Calculations on InGaSe$_2$ in P-6m2 (ε$_{biax}$ = -1.6% in the (0001) plane) with r2SCAN+D3(BJ) yield a hole mass (harmonic mean over directions) of 0.349 m_e, an energy relative to the unstrained cell of 4.823 meV/atom and a mean in-plane stress, positive in tension of -1.765 GPa.

With PBE+D3(BJ), we obtain for MoReS2Se2 in Cm (-1.6% uniaxial strain along [010]) a longest distance from Mo to its first shell of neighbours of 2.566 Å and a mean transverse strain of 0.401 %.

With r2SCANh, we obtain for CsNiCl$_3$ in P6$_3$/mmc a calculated band gap of 3.7 eV. Experimentally, CsNiCl3 (P63/mmc) has an optical gap of 3.51 eV (powder, diffuse reflectance).

Calculations on GaAlAsSb in I2$_1$2$_1$2$_1$ with DFT (LDA) yield a bulk modulus of 64 GPa.

With DFT-HSE06, we obtain for Ti$_2$Si$_3$C$_5$ in P3m1 (+1% [0001] uniaxial strain) a calculated smallest direct gap of 2.048 eV.

Calculations on tetragonal PbO with LDA (VWN) yield a calculated smallest direct gap of 2.117 eV. Measurements on it find a smallest direct gap of 2.84 eV (300 K, optical absorption).

Calculations on Mn$_3$NiCu$_2$Al$_6$ in P2/m (pressurized to 4.5 GPa) with DFT-PBE yield a lattice constant a of 7.076 Å, a lattice constant b of 2.777 Å, a lattice constant c of 8.346 Å, a density of 5.643 g/cm³ and a mean distance to the nearest neighbour of 2.529 Å.

Calculations on a free-standing 2D crystal of MnPSe$_3$ with DFT (LDA) yield an energy of formation of -0.1 eV per atom.